First-principles data

Formula	Space group	System	Functional	Remark	Calculated band gap [eV]	experiment
orthorhombic antiperovskite Ba₃GeO	-	(001) face, 11.2 Å thin film	HSE06	-	0.30	bulk Ba3GeO (orthorhombic inverse perovskite, Pnma): band gap 0.58 eV (ceramic, 300 K, diffuse reflectance)
HgPbTe2	P4/mmm	-	WC	-	0.00	-
CaBaS₂	P6₃/mmc	(11-20) face, 6.2 Å thin film	HSE06	-	2.68	-
MoNb₈	-	thin film exposing the (110) face, thickness ≈ 14 Å, Ta substituted for the outermost Nb	HSE06	-	0.00	-
GaAuCr₄C₂	P-6m2	(11-20) face, 7.1 Å thin film	r2SCAN	doubtful	0.00	-
AlWTaTi	F-43m	(110) face, 4.5 Å thin film	HSE06	-	0.00	-
CdZr	P4/nmm	(110) face, 4.3 Å thin film	v2-sregTM	-	0.00	-
Cu₂O	P4₃2₁2	-	HSE06	-	1.16	Cu2O (cuprite, Pn-3m): band gap 2.1 eV
Co₅Fe	P-62m	-	HSE06	-	0.00	-
Te	P3₁21	-	HSE06	-	0.78	band gap 0.33 eV
PbSnSSe	R3m	(11-20) surface, 10.5 Å film	MS1	doubtful: the cells may differ in a second way, such as a distortion that only some of them made, so their differences needn't come from the stated change	0.75	-
TiSnS2Se2	Imm2	(110) surface, 15.3 Å film	HSE06	-	0.93	-
Sc₄SbTe₂S₂	C2/m	-	HSE06	-	0.00	-
LuHOSe	P2₁/m	(100) face, 10.1 Å thin film	HSE06	-	3.33	-
PbSnNi₄Yb₂	P4/mmm	-	AM05	4f levels left out	0.00	-
In₅ZnRh₂	P4₂/m	(001) face, 7.1 Å thin film	PBEsol	-	0.00	-